Calculated properties

BEEF-vdW predicts that tetragonal Li₂BaTiO₄ in I4̄2m has a volume per atom of 13.7 A^3/atom. r2SCAN gives tetragonal NaMg₂AlS₄ in I4̄2m a volume per atom of 22.6 A^3/atom. PET-OMat-S (machine-learned potential) predicts that tetragonal FeGa₂Se₄ in I4̄2m has a volume per atom of 24.9 A^3/atom. BEEF-vdW predicts that orthorhombic BaMg₂Ge₂ in Fmmm has a volume per atom of 25.4 A^3/atom. As measured, BaMg2Ge2 (I4/mmm) has a volume of 24.71 Å³/atom (diffraction). WC predicts that BaPb4SnS6 in C2/m has a volume per atom of 26.8 A^3/atom. LDA predicts that monoclinic ordered In₀.₂₅Ga₀.₂₅Al₀.₅P₀.₇₅As₀.₂₅ in Cm has a volume per atom of 21.8 A^3/atom. PBEsol predicts that orthorhombic HfGa₂ in Cmcm has a volume per atom of 17.4 A^3/atom. As measured, HfGa2 (I41/amd) has a volume of 17.36 Å³/atom (diffraction). r²SCAN+SOC predicts that monoclinic ordered Ga₀.₅Al₀.₅As in Cm has a volume per atom of 22.8 A^3/atom. r2SCAN gives tetragonal AlHfPd₂ in P4/mmm a volume per atom of 15.9 A^3/atom. LDA gives tetragonal K₂TeBr₄I₂ in I4/mmm a volume per atom of 34.3 A^3/atom. SOGGA gives Nb3MoRu2 in Cmmm (-0.75% biaxial strain in the (001) plane) a volume per atom of 15.5 A^3/atom. PET-OMAD-S (machine-learned potential) gives hexagonal Ca₃Si₅ in P6̄2m a volume per atom of 21.3 A^3/atom.